PBE run on CsAuCuI3 (No. 40) finished: length of lattice vector a = 6.186 Å, unit cell dimension b = 14.32 Å, lattice constant c = 10.65 Å, volumetric mass density = 5.451 g/cm^3, average distance from each atom to its closest neighbor = 2.928 Å
PBE+D3(BJ) run on 1T-titanium diselenide (remark: without LO-TO splitting) finished: top zone-centre optical mode = 312 cm⁻¹
WC run on PdCuSn2 (No. 58) finished: ΔHf = -0.26 eV/atom
PET-MAD-S 1.6 (machine-learned potential) run on TaNb5N6 (No. 12) (remark: without LO-TO splitting) finished: top zone-centre optical mode = 586 cm⁻¹
PBE run on tellurium dioxide (No. 96), -0.8% biaxial strain in the (001) plane finished: out-of-plane strain normal to (001) = 0.261 %
r2SCAN+rVV10 run on Fe4Co3Pd (No. 229) finished: calculated bandgap = 0.00 eV
HSE06 run on VSnS4 (No. 10), +1.5% biaxial strain in the (100) plane (remark: not the ground state) finished: net spin moment = 0.00 Bohr magnetons per atom
r2SCAN run on ErScC4 (Pmmm) finished: calculated bandgap = 0.00 eV
r2SCAN+rVV10 run on SiGe (No. 119) finished: near-Fermi-level density of states (DOS, window half-width ≈ 0.2 eV) = 0.347 states/eV per atom, mean Fermi speed = 13.68 10⁵ m/s
PBEsol run on RuTiO4 (No. 65) finished: average volume per atom = 10.4 A^3/atom
r2SCAN run on In2GaAl3P6 (No. 115), -2% biaxial strain in the (110) plane finished: calculated minimum vertical band gap = 1.800 eV
SevenNet-0 (machine-learned potential) run on C15 ZrZn2 (Fd-3m) finished: arithmetic mean of the Voigt and Reuss shear moduli = 28.54 GPa, Hill Young's modulus EH = 78.91 GPa, elastic constant C11 = 153.0 GPa, elastic constant C12 = 91.51 GPa, elastic constant C44 = 27.17 GPa, Poisson's ratio νH in the Hill approximation = 0.383
WC run on tantalum (No. 229) finished: incompressibility = 208 GPa; vs lab value: bulk modulus = 200 GPa (298 K, isothermal)
PBE+D3(BJ) run on W2Mo2S7Se (Cm), +1% uniaxial strain along [001] finished: ΔE vs. the undeformed cell = 1.090 meV atom⁻¹, uniaxial stress σ (positive in tension) = 2.150 GPa
PBEsol run on Mn2CoNi (No. 10) finished: ΔHf = 0.06 eV/atom
RPBE run on AlB2-type CrB2 (P6/mmm), at 4 GPa finished: net spin moment = 0.51 Bohr magnetons per atom
PBE0 run on Cd5HgS5Se (No. 157) finished: calculated bandgap = 2.47 eV
PBE run on ZrNbN2 (No. 141) finished: near-Fermi-level density of states (DOS, window half-width ≈ 0.2 eV) = 0.452 states/eV per atom
PBEsol run on PdCd3 (No. 221), -3% uniaxial strain along [001] finished: volumetric mass density = 10.27 g/cm^3, average distance from each atom to its closest neighbor = 2.919 Å, minimum first-shell coordination distance d_min of Pd = 2.919 Å, d_max from Pd to its first coordination shell = 2.982 Å, average lateral strain = 1.338 %
PET-MAD-S 1.6 (machine-learned potential) run on Ba2OI2 (Cmmm), -1% uniaxial strain along [010] finished: average volume per atom = 34.6 A^3/atom
PBEsol run on zinc silicon nitride (No. 156) finished: elastic constant C13 = 90.87 GPa, elastic constant C33 = 401.6 GPa, elastic constant C44 = 73.02 GPa, Poisson's ratio νH in the Hill approximation = 0.281, vL (polycrystal) = 8.006 km s⁻¹, shear sound speed (polycrystalline) = 4.421 km s⁻¹
PBE+D3(BJ) run on AsTaF8 (No. 65), at 1 GPa finished: length of lattice vector a = 5.835 Å, unit cell dimension b = 7.278 Å, lattice constant c = 6.781 Å, volumetric mass density = 4.704 g/cm^3, average distance from each atom to its closest neighbor = 1.905 Å, minimum first-shell coordination distance d_min of Ta = 1.890 Å
SCAN run on CsSnI2Br perovskite (No. 123) finished: hole effective mass mh* harmonically averaged over directions = 0.040 m_0
LDA run on isoferroplatinum (FePt3) (remark: not the ground state) finished: average volume per atom = 14.0 A^3/atom; vs lab value: volume = 14.42 Å³/atom (diffraction)
LDA run on MgIn3 (No. 221) finished: average volume per atom = 22.9 A^3/atom
PBEsol run on V5P4Br4 (No. 8) finished: calculated bandgap = 0.00 eV
MACE-MPA-0 (machine-learned potential) run on MgFeTi4O8 (F-43m) finished: incompressibility = 184 GPa
SevenNet-0 (machine-learned potential) run on ZrTiSiGe (No. 25) finished: average volume per atom = 17.1 A^3/atom
PBEsol run on CdZnSeTe (No. 156), +2.4% uniaxial strain along [11-20] finished: lowest q = 0 optical phonon frequency ν_opt (minus sign if imaginary) = 33.02 cm⁻¹
r2SCAN run on Ge3C (R3m) finished: ΔHf = 0.56 eV/atom
PBE run on tungsten diphosphide (No. 36), +2.4% biaxial strain in the (001) plane finished: calculated bandgap = 0.00 eV; vs lab value: unstrained WP2 (Cmc21): band gap = 0 eV (a metal, no gap)
PBE+U run on KCoMo2O8 (No. 12) finished: largest on-site spin moment = 3.140 μ_B